DFT results

As measured, AgInW2O8 (P2/c) has a band gap of 3.12 eV (nanostructure, UV-vis diffuse reflectance). Calculations on AgInW<sub>2</sub>O<sub>8</sub> in #13 with hybrid DFT (HSE06) yield a computed E<sub>g</sub> of 3.84 eV. With hybrid DFT (HSE06), we obtain for orthorhombic perovskite NaTaO<sub>3</sub> in #62 (carriers: electrons) a smallest vertical energy difference, up to 5 eV, between the electron band and the next band near the conduction band edge in HSE06 of 0.02 eV. Calculations on Ba<sub>2</sub>Ti<sub>5</sub>O<sub>9</sub> in #123 with r2SCAN+rVV10 yield an E<sub>form</sub> of -3.21 eV/atom. With DFT (r2SCAN), we obtain for AgZn<sub>2</sub>InTe<sub>4</sub> in #82 a computed Kane energy E<sub>P</sub> of the lowest direct interband transition of 8.74 eV. With r2SCAN+rVV10, we obtain for BaAg4Te3 in Cmcm a ρ of 7.14 g/cm³, a formation energy ΔE<sub>cp</sub> relative to the most competing phases of 29 meV/atom and an energy of cohesion of 3.38 eV/atom. With hybrid DFT (HSE06), we obtain for SrLa<sub>4</sub>ON<sub>4</sub> in #87 a computed E<sub>g</sub> of 1.37 eV. Calculations on the (100) surface plane of CrCoSi in #62 with DFT (r2SCAN) (remark: may be polar) yield a γ<sub>surf</sub> of 2.62 J m-2. Calculations on IrV<sub>3</sub>O<sub>9</sub> in #15 with hybrid DFT (HSE06) yield a computed E<sub>g</sub> of 1.66 eV. Calculations on Pd<sub>5</sub>SnSe<sub>2</sub> in #139 with DFT (r2SCAN) yield a B<sub>0</sub> of 40 GPa. With DFT (r2SCAN), we obtain for the (312) surface plane of MnCo<sub>2</sub>Ga<sub>4</sub> in #123 a work function Φ of 4.30 eV. With r2SCAN, with independent particles, we obtain for Li<sub>6</sub>ZnGe<sub>2</sub> in #12 an extinction coefficient k of the film at 248 nm of 2.34 and a thin-film refractive index (n) at λ = 248 nm of 1.27. With DFT (r2SCAN), we obtain for the (012) surface plane of Sr<sub>2</sub>CuGeSi<sub>2</sub> in #69 a work function Φ of 3.40 eV. With DFT (r2SCAN), we obtain for the (11-21) surface plane of ZrFe<sub>3</sub>Si<sub>2</sub> in #191 a work function Φ of 4.19 eV. Calculations on Ra5Nb4O15 in P-3m1 with DFT (r2SCAN) yield a ρ of 7.97 g/cm³, a formation energy ΔE<sub>cp</sub> relative to the most competing phases of -25 meV/atom and an energy of cohesion of 6.28 eV/atom. Calculations on BaIn<sub>2</sub>F<sub>8</sub> in #12 with DFT (r2SCAN) yield a net magnetic moment μ of 0.00 μ_B/atom. Calculations on La<sub>2</sub>InTe in #166 with r2SCAN, Reuss's bound at 300 K yield a bulk modulus (Reuss bound) at 300 K calculated with r²SCAN of 46.6 GPa. Calculations on Ba<sub>3</sub>GaO in #221 with r2SCAN+rVV10 yield a B<sub>0</sub> of 37 GPa. Calculations on the (20-1) surface plane of Mn<sub>2</sub>CrO<sub>4</sub> in #15 with DFT (r2SCAN) yield a γ<sub>surf</sub> of 1.38 J m-2. With hybrid DFT (HSE06), we obtain for CsLi<sub>2</sub>P in #59 a computed E<sub>g</sub> of 1.65 eV. Calculations on Ir3Sn7 in Im-3m with DFT (PBEsol) yield a net magnetic moment μ of 0.00 μ_B/atom. With DFT (r2SCAN), we obtain for Tb<sub>3</sub>RhGe<sub>3</sub> in #12 a ħω_p (r²SCAN) of 2.22 eV, a 300 K resistivity of 8-nm-wide square nanowires calculated with the r²SCAN functional of 134.0 μΩ cm, a ρ<sub>ph</sub>(77 K) from Ziman's formula with r2SCAN of 17.45 μΩ cm, an electron transport lifetime τ<sub>tr</sub> at 300 K (Drude model, r2SCAN) of 10.1 fs, a temperature coefficient of the phonon-limited resistivity at 300 K in r2SCAN of 0.353 % per K and a ratio of the largest to the smallest principal resistivity calculated with r2SCAN of 1.48. With DFT (PBEsol), we obtain for Hf<sub>2</sub>TaMn<sub>3</sub> in #194 a max. atomic moment of 1.01 Bohr magnetons, a magnetization of 0.00 T, an absolute value of the spin polarization at E<sub>F</sub> of 0.00 % and a FM stabilisation energy against the most favourable competing order of -8 meV per magnetic atom. Calculations on Mg2Ag6In in P42/mnm with DFT (PBEsol) yield a V/N of 17.5 Å³ per atom. With DFT (r2SCAN), we obtain for the (105) surface of SrNb2Sb2O9 in I4/mmm an ionisation energy of 6.42 eV. With DFT (r2SCAN), we obtain for CdGa<sub>4</sub>Sb<sub>4</sub>Se in #160 a V/N of 28.9 Å³ per atom. With r2SCAN+rVV10, we obtain for Cs<sub>2</sub>SiSe<sub>3</sub> in #12 a B<sub>0</sub> of 16 GPa. With linear response in r2SCAN, we obtain for Y<sub>5</sub>Ge<sub>3</sub> in #193 an electron-phonon coupling constant λ of 0.28. Calculations on wolframite-type ScTaO<sub>4</sub> with DFT (r2SCAN) (remark: without LO-TO splitting) yield a highest phonon wavenumber at q = 0 (without LO–TO splitting) of 828 cm⁻¹. With Boltzmann equation in r2SCAN+rVV10, we obtain for Ga<sub>4</sub>GeSb<sub>2</sub>Te in #121 a ratio of coherence conductivity κ<sub>c</sub> to total lattice thermal conductivity κ<sub>L</sub> at 300 K (BTE with the r2SCAN functional) of 1.00 %, a max-to-min anisotropy ratio of the phonon thermal conductivity at 300 K from r²SCAN BTE calculations of 1.14, a r2SCAN BTE phonon thermal conductivity κ<sub>ph</sub> in the direction of poorest heat conduction at 300 K of 12.33 W m⁻¹ K⁻¹, an average phonon linewidth-to-frequency ratio at 300 K from the Boltzmann transport equation with r2SCAN of 0.80 % and an average lattice thermal conductivity at 300 K from the Boltzmann transport equation with r2SCAN of 13.46 W m⁻¹ K⁻¹. With DFT (r2SCAN), we obtain for SrMnTeO6 in P312 a wavenumber of the lowest optical phonon at the Γ point of 127 cm⁻¹. Calculations on FeO in C2/c with Boltzmann equation in the hybrid HSE06 yield an off-diagonal fraction κ<sub>OD</sub>/κ<sub>L</sub> at 300 K from phonon Boltzmann transport at the HSE06 level of 4.42 % and an average phonon broadening relative to mode frequency at 300 K from the BTE with the HSE06 hybrid functional of 4.10 %. Calculations on Zr<sub>4</sub>CN<sub>3</sub> in #12 with DFT (r2SCAN) yield a phonon-limited resistivity along the most conductive direction at 300 K of 13.27 μΩ cm, an electrical resistivity anisotropy ratio (max/min) of 1.23, a ρ<sub>ph</sub>(77 K) from Ziman's formula with r2SCAN of 1.10 μΩ cm, a temperature coefficient of the phonon-limited resistivity at 300 K in r2SCAN of 0.450 % per K, an electron transport lifetime τ<sub>tr</sub> at 300 K (Drude model, r2SCAN) of 6.7 fs and a ħω_p (r²SCAN) of 7.11 eV.